Calculations on tetragonal TaPd2Cu (space group I4/mmm) with PET-OMat-S (machine-learned potential) yield a C44 of 104.4 GPa and a polycrystalline Poisson's ratio ν (Hill average) of 0.341.

With MACE-MPA-0 (machine-learned potential), we obtain for BaSrZn2 (space group R3m) a C44 of 7.69 GPa, a polycrystalline Poisson's ratio ν (Hill average) of 0.264, a longitudinal sound velocity v_l (polycrystalline) of 2.604 km/s, a polycrystalline transverse sound velocity of 1.474 km/s and a Debye temperature derived from elastic moduli of 145.9 K.

Calculations on rhombohedral Co2Cu5Al (space group R-3m) with MACE-MPA-0 (machine-learned potential) yield a C44 of 52.26 GPa, a polycrystalline Poisson's ratio ν (Hill average) of 0.317, a longitudinal sound velocity v_l (polycrystalline) of 5.244 km/s, a polycrystalline transverse sound velocity of 2.712 km/s and a Debye temperature derived from elastic moduli of 393.6 K.

With EAM (force field), we obtain for rhombohedral Fe3Co2Al3 (space group R3m) a C44 of 49.33 GPa, a polycrystalline Poisson's ratio ν (Hill average) of 0.309, a longitudinal sound velocity v_l (polycrystalline) of 5.929 km/s, a polycrystalline transverse sound velocity of 3.116 km/s and a Debye temperature derived from elastic moduli of 444.7 K.

Calculations on tetragonal MnRh5Ni2 (space group I4/mmm) with PET-OMat-S (machine-learned potential) yield a C44 of 146.5 GPa, a polycrystalline Poisson's ratio ν (Hill average) of 0.173, a longitudinal sound velocity v_l (polycrystalline) of 4.897 km/s, a polycrystalline transverse sound velocity of 3.079 km/s and a Debye temperature derived from elastic moduli of 428.0 K.

Calculations on tetragonal Sc2PtGa (space group P4/mmm) (lattice fixed to that of Sc2CoGa) with r²SCAN (remark: doubtful: differences from other cells or methods may come from unequal k-meshes, smearings or other settings) yield a C44 of 78.51 GPa.

Calculations on cubic Mn7Ru (space group Im-3m) with GGA-PBEsol yield a C44 of 136.6 GPa, a maximum spin magnetic moment on a single atom of 2.255 Bohr magnetons and a polycrystalline Poisson's ratio ν (Hill average) of 0.349.

Calculations on trigonal Hg2Zn4S3Se3 (space group P3m1) with Stillinger-Weber (force field) yield a C44 of 25.30 GPa, a polycrystalline Poisson's ratio ν (Hill average) of 0.330, a longitudinal sound velocity v_l (polycrystalline) of 4.302 km/s, a polycrystalline transverse sound velocity of 2.168 km/s and a Debye temperature derived from elastic moduli of 254.4 K.

In experiments on TiAl3 (I4/mmm), the Poisson's ratio is 0.196 (ultrasonic pulse echo) and the Debye temperature is 681 K (single crystal, 295 K, from elastic constants, ultrasonic velocities). With GGA-PBEsol, we obtain for L12 titanium trialuminide (space group Pm-3m) a C44 of 83.27 GPa, a polycrystalline Poisson's ratio ν (Hill average) of 0.228, a longitudinal sound velocity v_l (polycrystalline) of 7.805 km/s, a polycrystalline transverse sound velocity of 4.636 km/s and a Debye temperature derived from elastic moduli of 614.3 K.

Calculations on YPd4Cu2Si (space group R-3m) with PET-OMAD-S (machine-learned potential) yield a C44 of 23.21 GPa, a polycrystalline Poisson's ratio ν (Hill average) of 0.405, a longitudinal sound velocity v_l (polycrystalline) of 4.313 km/s, a polycrystalline transverse sound velocity of 1.723 km/s and a Debye temperature derived from elastic moduli of 236.3 K.

Calculations on rhombohedral ordered NbGa0.5Al1.5 (space group R-3m) with r²SCAN yield a C44 of 95.68 GPa, a polycrystalline Poisson's ratio ν (Hill average) of 0.239, a longitudinal sound velocity v_l (polycrystalline) of 6.828 km/s, a polycrystalline transverse sound velocity of 4.000 km/s and a Debye temperature derived from elastic moduli of 528.5 K.

With HSE, we obtain for tetragonal MgZrZn (space group P4/nmm) a C44 of 68.04 GPa.